{"formula": "ZnHfN2", "sg": "I41/amd, no. 141", "xc": "DFT-PBEsol", "mean electron mass [m_e]": 0.39}
{"formula": "HfTiIr2Cu2Ga2", "sg": "P-4m2, no. 115", "xc": "DFT-r2SCAN", "energy of formation [eV/atom]": -0.57}
{"formula": "K5NaO2S", "sg": "Cm, no. 8", "xc": "DFT-PBEsol", "volume [Å³/atom]": 27.6}
{"formula": "Mg3Zn2O5", "sg": "R-3m, no. 166", "xc": "MACE-MPA-0 (machine-learned potential)", "volume [Å³/atom]": 9.9}
{"formula": "Ru3Ge2", "sg": "P-3m1, no. 164", "xc": "PBEsol+DMFT", "largest lasting moment of a d shell in the paramagnet [μB]": 0.328, "largest instantaneous moment of a d shell [μB]": 1.512, "mass enhancement of the quasiparticles": 1.305}
{"formula": "LiZrSe2", "sg": "P-3m1", "xc": "HISS", "density of states within about 0.2 eV of the Fermi level [states/eV per atom]": 0.335, "mean Fermi velocity [10⁵ m/s]": 6.257}
{"formula": "Co4Si", "sg": "I4/m", "xc": "MACE-MPA-0 (machine-learned potential)", "energy of formation [eV/atom]": -0.21}
{"formula": "Sn3MgO4", "sg": "Amm2, no. 38", "xc": "r²SCAN+rVV10", "energy of formation [eV/atom]": -1.69}
{"formula": "LiCd2InTe4", "sg": "I-42m", "xc": "DFT-HSE06", "calculated band gap [eV]": 1.94}
{"formula": "Zr6MoSn", "sg": "Pm-3, no. 200", "xc": "PET-MAD-S 1.6 (machine-learned potential)", "longitudinal speed of sound in a polycrystal [km/s]": 4.635, "transverse speed of sound in a polycrystal [km/s]": 2.430, "elastic Debye temperature [K]": 290.1}
{"formula": "Au", "sg": "R-3m", "xc": "DFT (LDA)", "calculated band gap [eV]": 0.00, "lab value": "Au (Fm-3m): band gap 0 eV (a metal, no gap)"}
{"formula": "TiTe3", "sg": "P4/mmm", "xc": "DFT (LDA)", "energy of formation [eV/atom]": 0.00}
{"formula": "PdNiGe", "sg": "P4/nmm, no. 129", "case": "+1.5% biaxial strain in the (110) plane, other dimensions held", "xc": "DFT-r2SCAN", "remark": "without LO-TO splitting", "top optical phonon [cm-1]": 281}
{"formula": "PbSe2", "sg": "I4/mcm, no. 140", "case": "at 0.5 GPa", "xc": "DFT-r2SCAN", "volume [Å³/atom]": 27.0}
{"formula": "ScCu2Au2Sn", "sg": "Imm2, no. 44", "xc": "DFT-PBEsol", "density of states within about 0.4 eV of the Fermi level [states/eV per atom]": 0.528, "highest zone-centre vibration of the computed cell [cm⁻¹]": 271.5}
{"formula": "Cu2CdHfSe2Te2", "sg": "Fmm2, no. 42", "xc": "DFT-PBEsol", "bulk modulus [GPa]": 59}
{"formula": "ZnBeSe2", "sg": "I-42d, no. 122", "xc": "DFT-PBEsol", "static permittivity": 9.1}
{"formula": "LaRhPoO6", "sg": "P312", "xc": "DFT-r2SCAN", "remark": "without LO-TO splitting", "top optical phonon [cm-1]": 646}
{"formula": "CuAgCoBr4", "sg": "I-4, no. 82", "xc": "DFT (LDA)", "net moment [μB/atom]": 0.43}
{"formula": "PbLaAuSeTe2", "sg": "Cmcm", "xc": "PET-OMAD-S (machine-learned potential)", "bulk modulus [GPa]": 47}
{"formula": "Si3Ge7", "sg": "R3m, no. 160", "case": "-1% biaxial strain in the (0001) plane", "xc": "DFT-r2SCAN", "calculated smallest direct gap [eV]": 0.890}
{"formula": "Cd4Zn2SeS3Te2", "sg": "C2, no. 5", "case": "-4.5% biaxial strain in the (001) plane, other dimensions held", "xc": "DFT-HSE06", "lowest optical phonon at the zone centre (negative if imaginary) [cm⁻¹]": 24.53}
{"formula": "ScZn2SbS3O3", "sg": "P1, no. 1", "xc": "DFT-PBEsol", "transverse speed of sound in a polycrystal [km/s]": 2.834, "elastic Debye temperature [K]": 379.9}
{"formula": "RbPtO6I", "sg": "P312, no. 149", "case": "+1.6% biaxial strain in the (11-20) plane", "xc": "vdW-DF", "volume [Å³/atom]": 18.5}
{"formula": "Mg2Hg2SeS3", "sg": "Pm, no. 6", "xc": "MN15-L", "remark": "doubtful", "hole mass (harmonic mean over directions) [m_e]": 0.669}
{"formula": "Rh2ZnIn", "sg": "P4/mmm", "xc": "DFT-HSE06", "bulk modulus [GPa]": 180}
{"formula": "NiAs-type TiS", "case": "-1.2% uniaxial strain along [1-100]", "xc": "DFT-r2SCAN", "calculated band gap [eV]": 0.00}
{"formula": "MoTe2", "sg": "P-6m2", "xc": "DFT (LDA)", "volume [Å³/atom]": 26.8, "lab value": "MoTe2 (P63/mmc): volume 24.96 Å³/atom (diffraction)"}
{"formula": "Ta4Mo3", "sg": "R-3m", "case": "on the lattice of V4Mo3", "xc": "AM05", "calculated band gap [eV]": 0.00}
{"formula": "Zr2SSe2Te", "sg": "P3m1, no. 156", "xc": "TM", "density of states within about 0.2 eV of the Fermi level [states/eV per atom]": 0.193}
{"formula": "Al2TeSe", "sg": "R3m, no. 160", "case": "on the lattice of Ga2TeSe", "xc": "r²SCAN+D3(BJ)", "mean distance to the nearest neighbour [Å]": 2.541, "mean distance from the Al site to its 4 nearest neighbours [Å]": 2.557}
{"formula": "HfMn2O6", "sg": "P-31m, no. 162", "xc": "DFT-r2SCAN", "remark": "not the ground state", "net moment [μB/atom]": 0.67}